Simulation summary

Formula, Space group, System, Theory, Remark, Result, experimental value
monoclinic FeNbO4, P2/c, -, HSE06 hybrid DFT, with a line 84% as strong at 450 cm⁻¹, wavenumber of the most intense infrared band (HSE06) 571 cm⁻¹, -
cubic FeIr3, Pm-3m, "neutral vacant Ir site (Va_Ir), in the iridium-rich limit", r2SCAN meta-GGA, -, formation energy 1.81 eV, -
monoclinic BeAl2SiN4, Pc, -, r2SCAN+rVV10, -, mean atomic volume 9.3 A^3/atom, -
orthorhombic Dy3Rh2Ga9, Immm, -, r2SCAN meta-GGA, -, mean atomic volume 17.5 A^3/atom, -
monoclinic Ra2Ti3Ta4O18, P2_1/c, -, r2SCAN meta-GGA, -, mean atomic volume 13.0 A^3/atom, -
orthorhombic Sc3CoGe2, Pnma, -, r2SCAN meta-GGA, -, mean atomic volume 18.3 A^3/atom, -
rhombohedral Ca4CoO6, R-3c, -, "r2SCAN (on a learned potential's structures, which DFT didn't relax again where its forces were small, with any size correction from that potential's own relaxations)", -, E_m(V_O) along the lowest-barrier path 0.67 eV, -
monoclinic VS3, P2_1/m, (10-3) slab, r2SCAN+D4, -, specific surface energy 0.27 J m⁻², -
SiO2, Ibam, start: r²SCAN, G₀W₀@r2SCAN, -, lowest direct E_g^QP (G0W0 from r2SCAN) 9.80 eV; r2SCAN-based G0W0 direct–fundamental gap difference 0.20 eV, "SiO2 (P42/mnm): optical gap = 8.75 eV (single crystal, 290 K, optical absorption threshold)"
triclinic Ca3SnV12O32, P1, -, HSE06 hybrid DFT, the magnetic order is undecided, maximum local magnetic moment 0.77 μB; saturation magnetization 0.07 T; magnetic energy difference ΔE = E_other − E_FM (lowest-energy other order) 1 meV per magnetic atom, -
CuTi4V7O28, P1, -, HSE06 hybrid DFT, -, computed bandgap 1.95 eV, -
monoclinic Pd5Te, C2/m, -, RPBE, -, energy of hydrogen adsorption with the revised Perdew–Burke–Ernzerhof (RPBE) functional -0.39 eV; RPBE-calculated adsorption energy E_ads for OOH 4.037 eV; RPBE adsorption energy of H relative to that of OOH -4.43 eV, -
tetragonal LaZrPt, P4/nmm, -, r2SCAN meta-GGA, -, G 25 GPa; Young's modulus 70 GPa, -
CsCl-type TmCd, Pm-3m, -, "derived from r2SCAN, and from the RPA on the lowest face (on RPBE's orbitals, with r2SCAN's relaxation)", -, product of shear modulus and interatomic spacing divided by the surface energy in the random phase approximation 7.68, -
TaW3BeB3, Pmm2, -, r2SCAN meta-GGA, -, G 221 GPa; Young's modulus 540 GPa, -
double perovskite Ba2MgWO6, Fm-3m, -, "a hybrid's calculation of manganese's light (HSE06 ΔSCF on r2SCAN+U's structure, scaled to measurement)", -, photon energy of Mn(II) emission 1.598 eV, -
cubic Sr4Bi3, I-43d, -, DFT (PBEsol), -, bulk modulus B 32 GPa, -
BaZrTeO6, P-31c, (10-12) surface, r2SCAN meta-GGA, -, specific surface energy 0.81 J m⁻², -
Ag2ZnSiO4, Pc, "(010) surface, slab: large", RPBE, -, RPBE-calculated adsorption energy E_ads for CO -0.50 eV, -
tetragonal CdZnGe2Sb4, I-4, -, r2SCAN meta-GGA, -, formation enthalpy -0.03 eV atom⁻¹, -
cubic NbIrZn, F-43m, (311) slab, r2SCAN meta-GGA, -, specific surface energy 1.40 J m⁻², -
defect chalcopyrite CdIn2Te4, I-4, (110) slab, r2SCAN+rVV10, -, specific surface energy 0.50 J m⁻², -
tetragonal SrLaFeO4, P4/nmm, "(110) slab, slab: large", the study of adsorption in HSE06+D4 (starting from r2SCAN's structures), -, E_ads of OH (HSE06+D4) 0.04 eV, -
monoclinic Pb4Sn11TaTe16, Cm, (021) slab, r2SCAN+rVV10, -, specific surface energy 0.34 J m⁻², -
monoclinic Hf4VO8, C2/m, (10-1) slab, r2SCAN+U+rVV10, -, valence band maximum below the vacuum level 4.48 eV, -
MgHg4S5, I-4m2, interstitial O, "the study of a defect (r2SCAN+rVV10, against HSE06's band edges)", -, defect formation energy at mid-gap under the most favorable growth conditions 1.73 eV; interstitial formation energy at mid-gap (elemental reference) -0.94 eV, -
NbBO4, I41/amd, -, r2SCAN meta-GGA, -, G 158 GPa; Young's modulus 399 GPa, -
rhombohedral Ra7Ca2Mn3V2O20, R-3m, -, r2SCAN+U, -, maximum local magnetic moment 2.57 μB; saturation magnetization 0.00 T; magnetic energy difference ΔE = E_other − E_FM (lowest-energy other order) -16 meV per magnetic atom, -
cubic Li3Pb, Fm-3m, (111) slab, r2SCAN meta-GGA, -, E_vac − E_F 3.09 eV, -
trigonal ScTaC, P-3m1, -, r2SCAN meta-GGA, -, mass density 8.56 g cm⁻³; E_compound − E_competing phases 4 meV atom⁻¹; E_coh 7.14 eV atom⁻¹; Fermi-level density of states 0.36 per eV per atom, -
orthorhombic YAg6Zn6, Immm, -, r2SCAN meta-GGA, -, mean atomic volume 16.6 A^3/atom, -
Sr2CeO4, Pbam, -, r2SCAN meta-GGA, -, formation enthalpy -3.33 eV atom⁻¹, -